DFT results

With DFT (PBE), we obtain for Al₂Ru (I4/mmm, no. 139) a volume per atom of 14 Å3/atom. With PET-MAD-S 1.6 (machine-learned potential), we obtain for MgO₃Zn₂ (P3̄m1, no. 164) (at 12 GPa) a volume per atom of 9 Å3/atom. Calculations on Al₄As₃In₂P₃ (Cm, no. 8) with WC yield a volume per atom of 24 Å3/atom. Calculations on BiSbSe₂Te (R3m, no. 160) (under biaxial strain of +0.75% in the (0001) plane) with r2SCAN+D3(BJ) yield a volume per atom of 30 Å3/atom. Calculations on K3Na2Cl5 (Immm) (+1% uniaxial strain along [010]) with DFT (PBEsol) yield a volume per atom of 27 Å3/atom. Calculations on O₅SnW (Cm, no. 8) with PET-MAD-S 1.6 (machine-learned potential) yield a volume per atom of 13 Å3/atom. With MACE-MPA-0 (machine-learned potential), we obtain for GeMg₂O₆Si (R3, no. 146) (under biaxial strain of +1% in the (0001) plane) a volume per atom of 10 Å3/atom. With MACE-MPA-0+D3(BJ) (machine-learned potential), we obtain for Ge₅N₈Si (I4̄, no. 82) (under biaxial strain of +1.5% in the (001) plane) a volume per atom of 11 Å3/atom. Calculations on CGeTlV (R3m, no. 160) with DFT (PBEsol) yield a volume per atom of 20 Å3/atom. With r2SCAN meta-GGA, we obtain for BST50 (BaSrTi₂O₆) (P4/mmm, no. 123) a volume per atom of 12 Å3/atom. Calculations on Al₆DyFe₅Ga (Imm2, no. 44) with DFT (PBE) yield a volume per atom of 14 Å3/atom. Calculations on GeSiTi₂ (Pmmm, no. 47) with r2SCAN meta-GGA yield a volume per atom of 15 Å3/atom. With r2SCAN+D3(BJ), we obtain for AsGa₂P (P3m1, no. 156) a volume per atom of 21 Å3/atom. With LDA+U, we obtain for MnCl2 (P-3m1) (remark: not the ground state) a volume per atom of 21 Å3/atom. With rVV10, we obtain for O₈Pb₃Sn₅ (P4mm, no. 99) a volume per atom of 20 Å3/atom. Calculations on AuCu3-type Pt₃Y with DFT (PBEsol) yield a volume per atom of 17 Å3/atom. Experimentally, it has a volume of 16.93 Å³/atom (diffraction).